{"compound": "thallium bismuth cadmium telluride (TlBiCd3Te5)", "space_group": "No. 160", "method": "r2SCAN+rVV10", "shear modulus μ [GPa]": 12.5, "E [GPa]": 33.8}
{"compound": "Au4 F1 K5 O8", "space_group": "No. 47", "method": "r²SCAN", "shear modulus μ [GPa]": 24, "E [GPa]": 63}
{"compound": "Ge1 Mn2 O5", "space_group": "No. 59", "method": "r2SCAN+U+rVV10", "D_calc [g cm⁻³]": 4.58, "energy above the convex hull of competing phases [meV/atom]": 158}
{"compound": "Re4Ir5Zn intermetallic", "space_group": "No. 187", "method": "PBE", "incompressibility [GPa]": 318}
{"compound": "cesium arsenide (Cs2As3)", "space_group": "No. 69", "method": "r²SCAN", "average volume per atom [Å^3/atom]": 40.5}
{"compound": "thorium cobalt boride (ThCo4B)", "space_group": "No. 191", "method": "r²SCAN", "D_calc [g cm⁻³]": 10.49, "energy above the convex hull of competing phases [meV/atom]": 33, "crystal binding energy relative to isolated atoms [eV/atom]": 5.38, "total DOS at the Fermi energy [per eV per atom]": 0.84}
{"compound": "GdLuPb", "space_group": "P63/mmc", "method": "r²SCAN", "heat of formation [eV/atom]": -0.46}
{"compound": "Ca1 N2 O1 Sc2", "space_group": "No. 139", "method": "r²SCAN", "incompressibility [GPa]": 165}
{"compound": "RbMnO2", "space_group": "Cmcm", "method": "r2SCAN+rVV10", "net magnetic moment μ [μ_B/atom]": 0.00}
{"compound": "half-Heusler LiCdP", "method": "the RPA on formation and cohesion (on PBEsol's orbitals)", "atomisation energy per atom within the random phase approximation (RPA) [eV/atom]": 2.45, "E_f (RPA) [eV/atom]": -0.53}
{"compound": "I1 Te1 V1", "space_group": "No. 216", "method": "HSE06", "theoretical minimum direct band gap [eV]": 1.24}
{"compound": "orthorhombic vanadia", "space_group": "No. 59", "method": "r2SCAN+rVV10", "net magnetic moment μ [μ_B/atom]": 0.00}
{"compound": "rubidium molybdenum bromide (Rb2MoBr6)", "space_group": "No. 139", "method": "r2SCAN+rVV10", "maximum atomic magnetic moment μ_max [μB]": 1.46, "magnetization [T]": 0.00, "min(E_non-FM) − EFM [meV per magnetic atom]": -6}
{"compound": "Sc3RhPd2Al3 intermetallic", "space_group": "No. 189", "method": "r²SCAN", "heat of formation [eV/atom]": -0.89}
{"compound": "Cs1 F1 I1", "space_group": "No. 166", "method": "r2SCAN+rVV10", "heat of formation [eV/atom]": -1.93}
{"compound": "Na4SiSe4", "space_group": "P42/nmc", "method": "r2SCAN+rVV10", "average volume per atom [Å^3/atom]": 29.6, "lab value": "Na4SiSe4 (Pnma): volume = 25.83 Å³/atom (294 K, diffraction)"}
{"compound": "GdMg", "space_group": "P4/mmm", "method": "r2SCAN+rVV10", "D_calc [g cm⁻³]": 5.40, "energy above the convex hull of competing phases [meV/atom]": -11, "crystal binding energy relative to isolated atoms [eV/atom]": 3.14, "total DOS at the Fermi energy [per eV per atom]": 0.72, "lab value": "GdMg (CsCl type, Pm-3m): density = 5.442 g/cm³ (powder, 302 K, X-ray diffraction)"}
{"compound": "iron chromium bromide (FeCrBr6)", "space_group": "No. 43", "method": "r2SCAN+rVV10", "heat of formation [eV/atom]": -0.88}
{"compound": "Tl2Hg3Te4", "space_group": "C2/c", "method": "r2SCAN+rVV10", "heat of formation [eV/atom]": -0.24}
{"compound": "B2 cesium auride", "method": "HSEsol", "average volume per atom [Å^3/atom]": 37.6, "lab value": "volume = 38.60 Å³/atom (293 K, diffraction)"}
{"compound": "cobalt platinum fluoride (CoPtF6)", "space_group": "No. 148", "method": "r2SCAN+U", "average volume per atom [Å^3/atom]": 12.3, "lab value": "volume = 12.46 Å³/atom (diffraction)"}
{"compound": "Ag2 As2 Ba9 S7", "space_group": "No. 166", "method": "PBE", "net magnetic moment μ [μ_B/atom]": 0.00}
{"compound": "yttrium ruthenium germanide (YRuGe)", "space_group": "No. 189", "method": "r²SCAN", "D_calc [g cm⁻³]": 7.93, "crystal binding energy relative to isolated atoms [eV/atom]": 5.51, "total DOS at the Fermi energy [per eV per atom]": 0.303}
{"compound": "SmNi2Zn intermetallic", "space_group": "No. 166", "method": "PBE", "average volume per atom [Å^3/atom]": 15.9}